Computed values

- SnSiO4 in Cmmm, +2.4% biaxial strain in the (001) plane, other dimensions held: GW (G0W0@PBE) computed direct band gap 3.492 eV
- lead bismuth zirconium oxide PbBi2ZrO6 in I-42m: GGA-PBEsol computed direct band gap 0.335 eV
- GeHfO4 in Cmmm: GGA-PBEsol computed direct band gap 1.584 eV
- orthorhombic SiS2, +2.4% biaxial strain in the (001) plane: HSE06@PBE computed direct band gap 4.187 eV
- MgZnSi2O6 in Cm, +0.5% biaxial strain in the (100) plane: PBE0@PBE computed direct band gap 6.368 eV
- PF5 in P63/mmc, on the lattice of AsF5: optB88-vdW computed direct band gap 7.014 eV
- zirconium sulfide ZrS2 in P21/c: HSE06@PBE computed direct band gap 1.921 eV
- SnGe2N4 in P21/m, -0.5% biaxial strain in the (100) plane: WC computed direct band gap 1.179 eV
- zirconium titanium oxide ZrTiO4 in I-4m2: DFT-LDA computed direct band gap 2.546 eV; vs lab value: ZrTiO4 (alloy, Pbcn): band gap = 3.65 eV (diffuse reflectance at room temperature)
- Zn4S3Se in P3m1, +0.5% biaxial strain in the (11-20) plane: HSE06@PBE computed direct band gap 2.666 eV
- B4As3Sb in Cm, -3% biaxial strain in the (001) plane, other dimensions held: HSE06@PBE computed direct band gap 1.940 eV
- CuPt-type InGaP2, -3.6% biaxial strain in the (10-10) plane: HSE06@PBE computed direct band gap 1.186 eV; vs lab value: unstrained Ga0.5In0.5P (CuPt-ordered, R3m): band gap = 1.85 eV (298 K, ordered alloy, smallest gap observed)
- Al2NP in P3m1: B3LYP computed direct band gap 0.931 eV
- SiGe in Pm: GGA-PBEsol computed direct band gap 0.223 eV
- W3MoS8 in P-6m2, -4.5% biaxial strain in the (0001) plane, other dimensions held: PBE+D3(BJ) computed direct band gap 1.845 eV; vs lab value: Mo0.25W0.75S2 (alloy, P63/mmc): band gap = 2.27 eV (1 layer, 300 K, scanning tunnelling spectroscopy)
- aluminum indium nitride Al2InN3 in P-3m1, -2% biaxial strain in the (0001) plane: HSE06@PBE computed direct band gap 3.998 eV
- Ge3Si3N8 in C2, +4.5% shear strain between [010] and [001]: HSE06@PBE computed direct band gap 4.624 eV
- hafnium zirconium oxide HfZr3O8 in Pmm2, +3% biaxial strain in the (001) plane: HSE06@PBE computed direct band gap 5.648 eV
- BiGaSeTe2, sheet, on the lattice of BiSbSeTe2: PBE0@PBE computed direct band gap 2.426 eV
- chromium selenide CrSe2 in P63/mmc, +2% biaxial strain in the (0001) plane: GW (G0W0@PBE) computed direct band gap 0.944 eV; vs lab value: CrSe2 (1H (trigonal prismatic) monolayer, P63/mmc): band gap = 0.75 eV (monolayer, film, nanostructure, scanning tunneling spectroscopy)
- Sn2O3H2 in R-3: DFT-LDA (remark: doubtful: the cells may differ in a second way, such as a distortion that only some of them made, so their differences needn't come from the stated change) computed direct band gap 1.098 eV
- WMoS2Se2 in Pm, -1% biaxial strain in the (001) plane: GGA-PBEsol computed direct band gap 1.135 eV; vs lab value: WMoS2Se2 (alloy, P63/mmc): optical gap = 1.74 eV (nanostructure, UV-Vis absorbance)
- GaAlO3 in R-3c, on the lattice of InAlO3: GGA-PBEsol computed direct band gap 1.990 eV; vs lab value: GaAlO3 (alloy, R-3c): band gap = 6.45 eV (film, XPS energy-loss onset)
- ZrTiS2Se2 in P3m1, -1% biaxial strain in the (0001) plane: LAK (remark: doubtful: the gap is so narrow that the bands may be crossed or inverted) computed direct band gap 0.489 eV